DFT results

Q: What does r2SCAN meta-GGA give for Al$_{2}$CuSe$_{4}$ (P$\bar{4}$2m, #111)?
A: The lattice constant a is 5.295 Å, the lattice constant c is 5.838 Å, the density is 4.397 g/cm³ and the mean distance to the nearest neighbour is 2.401 Å.

Task: estimate the rVV10 result for ordered InTe$_{0.5}$Se$_{0.5}$ (Cm, #8) (+1% uniaxial strain along [010]) (remark: doubtful: it relaxed to a cell whose proportions differ from the given one's by over 8%).
Answer: volume 31.1 Å³/atom

Task: estimate the HSEsol result for TiV$_{4}$W (F$\bar{4}$3m, #216) (+2% biaxial strain in the (001) plane).
Answer: volume 13.9 Å³/atom

Q: What does BEEF-vdW give for IrMo$_{6}$Pt (Pm$\bar{3}$, #200)?
A: The volume is 15.7 Å³/atom.

Q: What does HISS give for CsF$_{6}$GeLi (P312, #149) (+3% biaxial strain in the (0001) plane, other dimensions held)?
A: The computed smallest direct gap is 9.592 eV, the energy relative to the unstrained cell is 5.414 meV/atom and the mean in-plane stress, positive in tension is 1.587 GPa.

Q: What does PET-MAD-S 1.6 (machine-learned potential) give for HfZrCu (I4mm) (remark: without LO-TO splitting)?
A: The top optical phonon is 187 cm-1.

Task: estimate the r²SCAN+D3(BJ) result for Y4CuZn2Al (R-3m).
Answer: density of states within about 0.2 eV of the Fermi level 0.718 states/eV per atom

Task: estimate the r2SCAN meta-GGA result for NiAs-type ScTe (-2% uniaxial strain along [1-100]) (remark: without LO-TO splitting).
Answer: top optical phonon 217 cm-1

Task: estimate the r2SCAN meta-GGA result for AsLaRu$_{2}$Si (I4mm, #107) (+1% biaxial strain in the (001) plane).
Answer: lattice constant a 4.264 Å, lattice constant c 10.12 Å, density 8.019 g/cm³, mean distance to the nearest neighbour 2.578 Å, shortest distance from Si to its first shell of neighbours 2.381 Å and longest distance from Si to its first shell of neighbours 2.381 Å

Q: What does DFT-LDA give for Ta2NiAl3 (R-3m)?
A: The computed band gap is 0.00 eV.

Q: What does MACE-MPA-0 (machine-learned potential) give for Ta2VIr3Rh3Zn3 (Imm2)?
A: The volume is 14.6 Å³/atom.

Q: What does PBEsol+DMFT give for Cu3Au-type Pd$_{3}$Sn?
A: The largest lasting moment of a d shell in the paramagnet is 0.005 μB, the largest instantaneous moment of a d shell is 0.673 μB and the mass enhancement of the quasiparticles is 1.027.

Q: What does r2SCAN meta-GGA give for AuPSr$_{2}$ (R3m, #160)?
A: The density is 5.245 g/cm³, the mean distance to the nearest neighbour is 3.088 Å, the lattice constant a is 4.440 Å, the lattice constant c is 22.43 Å and the shortest distance from Au to another atom is 3.352 Å.

Task: estimate the r2SCAN meta-GGA result for Mn2CoAl (F-43m) (+1.5% shear strain between [110] and [001]) (remark: doubtful: the run may have ended in a false, metastable or unconverged electronic or spin state).
Answer: net moment 2.00 μB/atom
Experiment gives unstrained Mn2CoAl (inverse Heusler, F-43m) a saturation moment per atom of 0.487 μB (arc-melted).

Q: What does DFT-LDA give for FeS$_{2}$Tl (C2/m, #12) (remark: not the ground state; doubtful)?
A: The energy of formation is -0.51 eV/atom.

Q: What does HISS give for Cu$_{2}$Nb$_{3}$ (I4/mmm, #139) (at 4 GPa)?
A: The volume is 15.3 Å³/atom.

Q: What does vdW-DF2 give for AuLa$_{3}$Zn$_{2}$ (P4/mmm, #123)?
A: The energy of formation is -0.60 eV/atom.

Task: estimate the HSE06 hybrid DFT result for AuH$_{5}$Rb$_{2}$ (I4mm, #107) (+1.2% biaxial strain in the (001) plane).
Answer: volume 20.5 Å³/atom

Task: estimate the DFT (PBEsol) result for AuInSeTe (P1, #1).
Answer: volume 27.6 Å³/atom

Q: What does DFT (PBEsol) give for AgCu$_{4}$Sr (F$\bar{4}$3m, #216)?
A: The lowest optical phonon at the zone centre (negative if imaginary) is 85.43 cm⁻¹, the electron-phonon coupling constant λ is 0.384 and the electrons' mean free path at 300 K is 9.081 nm.

Task: estimate the DFT (PBEsol) result for CaCu$_{3}$Ti$_{2}$ (P4/mmm, #123).
Answer: net moment 0.21 μB/atom

Task: estimate the DD-RSH-CAM result for O$_{2}$Te (P2$_{1}$2$_{1}$2$_{1}$, #19).
Answer: computed smallest direct gap 5.056 eV
In the lab, O2Te (alpha-O2Te (paratellurite), P41212) shows a smallest direct gap of 3.79 eV (powder, diffuse reflectance spectroscopy).

Task: estimate the HSE06 hybrid DFT result for Al$_{4}$CuGaO$_{8}$ (R3m, #160).
Answer: mean electron mass 0.36 m_e

Q: What does DFT-LDA give for Al$_{6}$As$_{4}$PSb (P3m1, #156)?
A: The hole mass (harmonic mean over directions) is 0.284 m_e.